First-principles data

| formula | symmetry | case | method | remark | result | measured |
|---|---|---|---|---|---|---|
| LiMn2PbF9 | #15 | - | PBE+U | - | average volume per atom 13.9 Å^3/atom | - |
| h-BN | - | (0001) in-plane biaxial strain of +3%, no out-of-plane cell relaxation | SCAN | doubtful | hole effective mass (harmonic mean over directions) 1.003 m_0 | - |
| MgAl | #166 | under uniaxial strain of +0.5% in the [1-100] direction | DFT-PBE | - | near-Fermi-level density of states (DOS, window half-width ≈ 0.2 eV) 0.384 states/eV per atom; ⟨v_F⟩ 12.82 10⁵ m/s; elastic strain energy 0.119 meV atom⁻¹; uniaxial tensile stress (negative in compression) 0.354 GPa | - |
| α-cristobalite SiO2 | P41212 | - | AM05 | - | average volume per atom 15.6 Å^3/atom | volume 14.11 Å³/atom (10 K, diffraction) |
| ordered Ge0.75Si0.25O2 | #148 | -2.4% equibiaxial strain in (0001) | HSE06@PBE | - | calculated bandgap energy 3.74 eV | - |
| CsN2 | I4/mmm | on the lattice of CsO2 | DFT-r2SCAN | - | calculated bandgap energy 0.00 eV | - |
| WMoN2 | C2/m | +0.8% uniaxial strain along [010] | DFT-PBEsol | - | average volume per atom 9.9 Å^3/atom | - |
| WS3 | #221 | - | TPSS | - | formation enthalpy 0.06 eV atom⁻¹ | - |
| Sr2Mn2ZnPb3 | #107 | - | SevenNet-0 (machine-learned potential) | - | formation enthalpy -0.04 eV atom⁻¹ | - |
| Pd8PI | #81 | - | DFT (LDA) | - | near-Fermi-level density of states (DOS, window half-width ≈ 0.2 eV) 0.481 states/eV per atom | - |
| CsBr | #225 | in the CsI lattice | DFT (LDA) | without LO-TO splitting | top zone-centre optical mode 49 1/cm | unstrained CsBr (Pm-3m): highest zone-centre phonon 76.39 cm⁻¹ (measured phonon dispersion) |
| Cd4Zn2SSe5 | P3m1 | - | MACE-MPA-0 (machine-learned potential) | without LO-TO splitting | top zone-centre optical mode 263 1/cm | - |